Calculated properties

Calculations on rhombohedral Sb2Te3 (R-3m, #166) with DFT (r2SCAN) yield a volume of 34.7 Å³ per atom. In the lab, it shows a volume of 31.24 Å³/atom (diffraction). With r2SCAN+U, at 300 K with vibrations, we obtain for rock-salt CoO a volume of 9.8 Å³ per atom. Experimentally, it has a volume of 9.71 Å³/atom (diffraction). With vdW-DF-cx, we obtain for Heusler AlZrPd2 a volume of 16.4 Å³ per atom. With r2SCAN0, we obtain for L10 AlTi a volume of 16.3 Å³ per atom. With BLYP, we obtain for antifluorite K2O a volume of 23.5 Å³ per atom. As measured, K2O (Fm-3m) has a volume of 22.22 Å³/atom (diffraction). With revTPSS, we obtain for C15 ZrCr2 (Fd-3m) a volume of 14.8 Å³ per atom. As measured, ZrCr2 (Fd-3m) has a volume of 15.65 Å³/atom (diffraction). With LAK, we obtain for B2 PtSc a volume of 18.3 Å³ per atom. Measurements on it find a volume of 17.48 Å³/atom (diffraction). Calculations on LiNiPO4 (Pnma) with RPBE yield a volume of 10.5 Å³ per atom. When LiNiPO4 (Pnma) is measured, the volume is 9.81 Å³/atom (diffraction). With vdW-DF3-opt2, we obtain for AgLaSb2 (P4/nmm, #129) a volume of 26.2 Å³ per atom. Calculations on 211 MAX phase AlNb2C with vdW-DF2 yield a volume of 15.4 Å³ per atom. Calculations on MgCr2O4 (Cmcm) with B3LYP yield a volume of 9.5 Å³ per atom. In the lab, MgCr2O4 (Fd-3m) shows a volume of 10.32 Å³/atom (293 K, diffraction). Calculations on rock-salt PdH with vdW-DF-cx yield a volume of 8.5 Å³ per atom. When it is measured, the volume is 8.12 Å³/atom (diffraction).